According to r2SCAN, CuLaNi4 in P-6m2, no. 187 has a density of states within about 0.2 eV of the Fermi energy of 0.755 states/eV per atom, a spin polarisation in the vicinity of the Fermi level of -55.36 % and a largest local spin magnetic moment μ_spin of 0.293 μB. At the PBE level, AgCl6Cs2Sc in Fm-3m, no. 225 shows an E_form of -1.84 eV per atom. At the PBE level, cubic Laves phase Au2Bi (at 1.5 GPa) (remark: without LO-TO splitting) shows a highest-frequency Γ mode without LO–TO splitting of 178 1/cm. According to BLYP, Mg2O3Zn in P-3m1, no. 164 (+1% biaxial strain in the (0001) plane) has an electron effective mass m* of 0.33 m₀. At the PBE level, HgS6Se2Zn7 in Cm, no. 8 shows a cell volume per atom of 21.8 Å³/atom. At the HSE06@PBE level, B2CdHfO6 in R-3, no. 148 (+2.4% biaxial strain in the (0001) plane, other dimensions held) shows a calculated direct gap E_g,dir of 5.758 eV. According to MACE-MPA-0 (machine-learned potential), Ba3Fe2O5Se in P4/mmm has a shear modulus (VRH average) of 35.25 GPa, a VRH Young's modulus of 92.67 GPa, an elastic tensor component C11 of 140.5 GPa, an elastic tensor component C12 of 86.91 GPa, an elastic tensor component C13 of 46.04 GPa and an elastic tensor component C33 of 122.0 GPa. At the r2SCAN level, a free-standing 2D crystal of F3Ti (+2% biaxial strain in its plane) shows an EA of 4.86 eV. At the MS2 level, Sn3SiC4 in P-43m (-0.5% biaxial strain in the (001) plane) shows a calculated band-gap energy of 1.72 eV. At the r2SCAN level, Ba2HfZrO6 in P4/mmm shows an electron effective mass m* of 0.53 m₀. At the mBJ level, CSi3 in P3 shows a reciprocal of the direction-averaged inverse hole effective mass of 0.466 m₀. At the LDA level, a free-standing 2D crystal of Nb3S4Se4W shows a unit-cell parameter a of 6.620 angstrom, a mean nearest-neighbor separation of 2.452 angstrom, a thickness d from the bottommost to the topmost atom of 3.337 angstrom, a shortest S–X distance (X in the first shell) of 2.399 angstrom and a longest S bond length in the first coordination shell of 2.444 angstrom. According to AM05, MgO2Zn in P-4m2, no. 115 (+5.4% shear strain between [100] and [001]) has a ΔE vs. the undeformed cell of 7.601 meV per atom and a shear stress of 3.755 GPa. According to PET-MAD-S 1.6 (machine-learned potential), Hf2TaNbC4 in Cmmm has a cell volume per atom of 11.7 Å³/atom. According to PBEsol+D3, As2Ga3Sb in I-4m2, no. 119 has a cell volume per atom of 24.4 Å³/atom. At the PET-OMat-S (machine-learned potential) level, delafossite AgInO2 in R-3m, no. 166 (remark: without LO-TO splitting) shows a highest-frequency Γ mode without LO–TO splitting of 564 1/cm. Experiment gives it a highest zone-centre phonon of 614 cm⁻¹ (3-layer polytype, powder, Raman). According to SCAN, Si6GeSn5 in Cm (+6.75% shear strain between [010] and [001]) has a ΔE vs. the undeformed cell of 9.901 meV per atom and a shear stress of 1.700 GPa. According to MACE-MPA-0 (machine-learned potential), Co3FeMnNi3 in R-3m, no. 166 (+0.75% biaxial strain in the (0001) plane) has a cell volume per atom of 11.4 Å³/atom. At the GLLB-SC level, HfTi3O8 in Cm (-2.25% biaxial strain in the (001) plane) shows a reciprocal of the direction-averaged inverse hole effective mass of 1.789 m₀. According to SevenNet-0 (machine-learned potential), AgNaS in Pnma, no. 62 has a shear modulus (VRH average) of 10.50 GPa, a VRH Young's modulus of 27.23 GPa, a Poisson's ratio (Hill) of 0.297, a speed of sound (longitudinal, polycrystalline) of 3.093 km s⁻¹, a polycrystalline shear wave velocity of 1.663 km s⁻¹ and a Debye temperature derived from elastic moduli of 192.3 K. According to GLLB-SC, a free-standing 2D crystal of GaInSSe has an electron effective mass m* of 0.24 m₀. At the PBEsol level, NiTa2 in Fm-3m, no. 225 (+1.6% uniaxial strain along [001], other dimensions held) shows a density of states within about 0.2 eV of the Fermi energy of 1.244 states/eV per atom, a ΔE vs. the undeformed cell of 3.329 meV per atom and a uniaxial stress (+ tensile, − compressive) of 4.096 GPa. At the PBEsol level, Pt2Pd3Ge2Sn3 in P3m1 shows a cell volume per atom of 19.7 Å³/atom. According to TPSS, AuBi8Pd in C222, no. 21 (-3% biaxial strain in the (100) plane, other dimensions held) has a density of states within about 0.2 eV of the Fermi energy of 0.572 states/eV per atom. At the HSE06@PBE level, InGaAlN3 in P3m1 (-2.25% biaxial strain in the (0001) plane, other dimensions held) shows a calculated direct gap E_g,dir of 1.870 eV. According to PBEsol, BaHfO6SrTi in F-43m, no. 216 (-0.8% biaxial strain in the (001) plane) has a ΔE vs. the undeformed cell of 2.236 meV per atom and an average in-plane stress (tensile positive) of -3.211 GPa. At the PBEsol level, GaI3O9 in P6_3, no. 173 shows an E_form of -0.73 eV per atom. According to PBE, Ru2GeSi in P21 has a shear modulus (VRH average) of 89.88 GPa and a VRH Young's modulus of 232.5 GPa. At the PBEsol level, omega-Ta shows a density of states within about 0.2 eV of the Fermi energy of 1.058 states/eV per atom, a mean Fermi velocity ⟨v_F⟩ of 4.434 10⁵ m/s and a structural energy difference ΔE relative to the bcc phase of 238.9 meV per atom. At the LDA level, ClNNi2 in P-4m2, no. 115 (remark: doubtful: it includes the strain energy of another functional's geometry) shows an E_form of -0.18 eV per atom. At the PET-OMat-S (machine-learned potential) level, alpha-N4Si3 in P31c, no. 159 (+3% biaxial strain in the (11-20) plane, other dimensions held) shows a ΔE vs. the undeformed cell of 30.16 meV per atom and an average in-plane stress (tensile positive) of 14.35 GPa. At the MS2 level, WMoS4 in P-6m2 shows a calculated direct gap E_g,dir of 1.346 eV. As measured, WMoS4 (alloy, P63/mmc) has a smallest direct gap of 1.92 eV (80 K, reflectance).